First-principles data

1. Ba2PtAgN (P4/mmm): GGA-PBEsol (remark: without LO-TO splitting) top zone-centre optical mode 812 cm-1
2. Cd3 Hg1 Te4 (I-42m, #121): r²SCAN formation energy per atom -0.47 eV atom⁻¹
3. Br1 Pb4 Sb1 Se2 (I4/mmm, #139): GGA-PBEsol volume 30.3 Å³/atom
4. TiSe2 (Pnma): HSE (remark: doubtful: it relaxed to a cell whose proportions differ from the given one's by over 8%) volume 18.8 Å³/atom [observed: TiSe2 (P-3m1): volume 21.60 Å³/atom (diffraction)]
5. NbFePt2 (P4/mmm): GGA-PBEsol volume 14.3 Å³/atom
6. Al6 Cd1 W3 Zn2 (Fmmm, #69): r2SCAN+SOC density of electronic states g(E) within roughly 0.4 eV on either side of the Fermi level 0.096 states/eV per atom, mixing energy relative to WZnAl2 and WCdAl2 in the I4/mmm structure 13.06 meV per atom
7. Cd1 Mg1 O2 (P6_3/mmc, #194): r²SCAN (remark: without LO-TO splitting) top zone-centre optical mode 864 cm-1
8. Ti2CuAl3 (R-3m): HSE net magnetization 0.32 Bohr magnetons per atom